[PBEsol] Ba₂CuGe₂O₇ [No. 113], N replacing O (next to 2 Ge), on 1 of 28 sublattice sites: substitutional energy = 4.42 eV
[HSE06] TiZnIn₂ [No. 123], Li replacing Zn, on 1 of 8 sublattice sites: DOS within ~0.4 eV of EF = 0.282 states/eV per atom
[HISS] Au₂Cu₃ [No. 83], Pt replacing Au, on 1 of 12 sublattice sites: DOS within ~0.4 eV of EF = 0.196 states/eV per atom
[HISS] Mg₂ZnS₂Se(110) [No. 36], 6.0-Å-thick slab: theoretical band gap = 4.46 eV
[PBEsol] YRhAu₂ [No. 123], neutral Y monovacancy, 32 atoms per supercell: DOS within ~0.4 eV of EF = 0.362 states/eV per atom
[PBEsol] Fe₂Co₅Ge(100) [No. 55], 4.9-Å-thick slab: work function Φ = 4.39 eV
[SCAN+rVV10] LaAuGaAl2 [Imm2], (100) surface, 6.5 Å film (remark: doubtful): DOS within ~0.2 eV of EF = 0.457 states/eV per atom
[HSE06] ZrTiAg [I4mm], (100) surface, 9.3 Å film: work function Φ = 3.35 eV
[PBEsol] MoIr2Co [Ama2]: mean atomic volume = 13.3 Å³/atom
[r2SCAN+SOC] ScZrS [No. 129] (remark: doubtful: it includes the strain energy of another functional's geometry): formation energy = -1.36 eV atom⁻¹
[PET-OMat-S (machine-learned potential)] Ir₂Co₃Rh [No. 25]: mean atomic volume = 12.7 Å³/atom
[HSE06] Ca2Hf3O8 [C2/m], (110) surface, 16.4 Å film (remark: doubtful: the run may have ended in a false, metastable or unconverged electronic or spin state): theoretical minimum vertical band gap = 5.453 eV
[PBEsol] Mo₃Rh₅ [No. 38], neutral Rh monovacancy (site 1 of 3), supercell of 32 atoms, under molybdenum-rich conditions: E_form = 2.50 eV
[TM] Sc₂Ir [No. 227]: formation energy = -0.67 eV atom⁻¹
[r2SCAN+D3(BJ)] PNF₂ [No. 36]: a = 8.424 angstrom, b lattice parameter = 5.180 angstrom, length of lattice vector c = 4.919 angstrom [experimental value: a = 8.69, b = 5.38, c = 4.86 Å (diffraction, on the paper's own axes)]
[PBEsol] Hf3Co2NiSi3 [P3m1], neutral Si interstitial, 36-atom cell: DOS within ~0.4 eV of EF = 0.557 states/eV per atom
[r2SCAN] Mg₁₄NiSn [No. 187], neutral interstitial C atom, relative to the pure elements, supercell of 32 atoms (remark: doubtful: the cells may differ in a second way, such as a distortion that only some of them made, so their differences needn't come from the stated change): E_form = 0.70 eV
[r2SCAN] Sb₄SeTe₅(100) [No. 44], 8.7-Å-thick slab (remark: doubtful: it includes the strain energy of another functional's geometry): surface energy γ = 0.07 J/m^2
[LDA] LiCl [P42/mnm] (remark: doubtful: it includes the strain energy of another functional's geometry): formation energy = -1.97 eV atom⁻¹ [experimental value: LiCl (Fm-3m): formation enthalpy -408.5 kJ/mol (compiled standard enthalpy)]
[r2SCAN+SOC] Mo₃Pt₂Cu₃ [No. 115], neutral Cu monovacancy (next to 4 Cu, 4 Mo and 4 Pt), relative to the pure elements, supercell of 32 atoms: E_form = 1.27 eV
[HSE06] TaMnIrRh [I-4m2]: DOS within ~0.4 eV of EF = 0.420 states/eV per atom, maximum atom-resolved spin moment = 4.169 μB
[LDA] potassium hexafluoroiridate(V) [No. 166], (112̄0) face, 7.6-Å-thick slab: theoretical band gap = 0.00 eV
[PBEsol] BaCaIr₂N₂ [No. 115], neutral native Ir interstitial, relative to the pure elements, supercell of 24 atoms (remark: doubtful): E_form = 3.32 eV
[HSE03] Nb₂W₂CN₃ [No. 156], Bi replacing W (site 1 of 4), Bi doping level: 25%: DOS within ~0.4 eV of EF = 0.219 states/eV per atom